First-principles data

MgAu (Pm-3m), no spin
functional: r2SCAN
volume: 17.9 Å³/atom

Y₄N₃S (No. 166), (011̄8) face
functional: r2SCAN
E_surf: 1.00 J/m2

MgSe2O5 (Pbcn)
functional: r2SCAN
magnetic moment per atom: 0.00 μ_B/atom

Zn₁₅CoW₈O₃₂ (No. 1)
functional: r²SCAN+U
volume: 13.4 Å³/atom

Tb2Te3 (Fddd), (010) surface
functional: HSE06, as a correction to r²SCAN+rVV10
remark: 4f levels left out
HSE06 depth of the valence band maximum below the vacuum level: 5.29 eV
E_vac − E_C (HSE06): 4.23 eV

Ga2SeS (P-3m1)
functional: HSE06+D3
magnetic moment per atom: 0.00 μ_B/atom

CdBe₄Te₅ (No. 82), (100) face
functional: r2SCAN
E_surf: 0.53 J/m2

Cd5TeSe4 (P3m1)
functional: HISS
calculated E_g (HISS): 1.18 eV
offset of the lowest direct gap above the band gap calculated with HISS: 0.00 eV
experiment: CdSe0.8Te0.2 (alloy, P63mc): band gap 1.56 eV (film, optical absorption)